Computed values

LDA run on As4S3Te3, sheet, +3% biaxial strain in its plane finished: calculated band-gap energy = 0.69 eV
PBEsol run on HgSnSTe (P21/m) finished: calculated band-gap energy = 0.00 eV
HSE06 run on Cr₄TaW₄ (I4/mmm) finished: calculated band-gap energy = 0.00 eV
r²SCAN run on As₂S₂Se (R3̄m), (0001) biaxial strain, ε = +0.75% finished: calculated band-gap energy = 0.88 eV [experiment: unstrained As2S2Se (amorphous): optical gap 1.79 eV (298 K, glass; edge at 15% transmission, 0.178 cm thick (absorption about 8 cm-1), optical transmission)]
PBEsol run on FeO₄Zn₃ (Amm2), spin spiral, turn angle 120° finished: calculated band-gap energy = 0.00 eV
optPBE-vdW run on AsGa₆N₂P₃ (P3m1), under +3% shear between [11̄00] and [0001] finished: calculated band-gap energy = 0.00 eV
WC run on AlCoGe (Pnma) finished: calculated band-gap energy = 0.00 eV
HISS run on C₄H₁₀N₂O₄ (Pccn), (010) biaxial strain, ε = +2% finished: calculated band-gap energy = 7.92 eV
HSE12s run on GeLi₂MgS₄ (I4̄) finished: calculated band-gap energy = 4.21 eV
HSE06+D3(BJ) run on Se₂Zr₃ (I4/mmm), at 3 GPa finished: calculated band-gap energy = 0.00 eV
HSE06+D3 run on H₈Sn (I4̄m2), at 1 GPa finished: calculated band-gap energy = 6.58 eV
PBEsol+DMFT run on titanium(III) nitride (P6₃/mmc), at 1.5 GPa finished: calculated band-gap energy = 0.00 eV [experiment: TiN (phase not stated) at ambient pressure: band gap 0 eV (metallic, no gap)]
HSE06 run on In₃S₆Sb (P2₁/m) finished: calculated band-gap energy = 2.33 eV
vdW-DF-cx run on SnHg2STe2 (P3m1) finished: calculated band-gap energy = 0.00 eV
rev-vdW-DF2 run on TiNbMo2S8 (P-6m2), on the lattice of ZrNbMo2S8 finished: calculated band-gap energy = 0.00 eV
HSEsol+SOC run on InSn₂Zn₂ (I4/mmm) finished: calculated band-gap energy = 0.00 eV
M06-SX run on bcc molybdenum finished: calculated band-gap energy = 0.00 eV [experiment: band gap 0 eV (a metal, no gap)]
LDA run on CuSnZn2O4 (Imm2), at 8 GPa finished: calculated band-gap energy = 0.00 eV
HSE06 run on Br₂Cl₂I₂Rb₂Te (C2/m), -1.5% uniaxial deformation along [010] finished: calculated band-gap energy = 2.53 eV
LDA run on magnesium dicarbide (P4₂/mnm), (001) biaxial strain, ε = +0.8% finished: calculated band-gap energy = 2.26 eV
SCAN run on brownmillerite-type C2A, at 8 GPa finished: calculated band-gap energy = 4.45 eV
PBEsol run on BCo₂Fe (Pnma), (100) biaxial strain, ε = -1% finished: calculated band-gap energy = 0.00 eV
PBEsol run on C₅Nb₂Ta₃ (Immm), (010) biaxial strain, ε = +0.75% finished: calculated band-gap energy = 0.00 eV
optPBE-vdW run on AgAuGa₂La (P4/nmm) finished: calculated band-gap energy = 0.00 eV
SCAN run on hafnium(IV) chloride (P2/c), (001) biaxial strain, ε = -1% finished: calculated band-gap energy = 4.27 eV
HSE06 run on Ti3Au2In (P4/mmm), at 16 GPa finished: calculated band-gap energy = 0.00 eV
LDA run on LiO₆Pb₂Ru (I4/m) finished: calculated band-gap energy = 0.00 eV
r²SCAN run on In4GaN5 (I-4), -1.2% biaxial strain in the (001) plane finished: calculated band-gap energy = 0.19 eV [experiment: Ga0.2In0.8N (alloy, P63mc): band gap 0.98 eV (film, 10 K, photoluminescence)]
PBE0 run on RbNaCuP (P21/m) finished: calculated band-gap energy = 2.28 eV
r²SCANh run on AlAs₃In₃N (P3m1), (0001) biaxial strain, ε = +2.4% finished: calculated band-gap energy = 0.20 eV
HISS run on HfMo3C2N2 (C2/m) finished: calculated band-gap energy = 0.00 eV
r²SCAN+SOC run on Al₄Ba₂Ga₃Ge (P4̄m2), under biaxial strain of +4.5% in the (001) plane, other dimensions fixed finished: calculated band-gap energy = 0.00 eV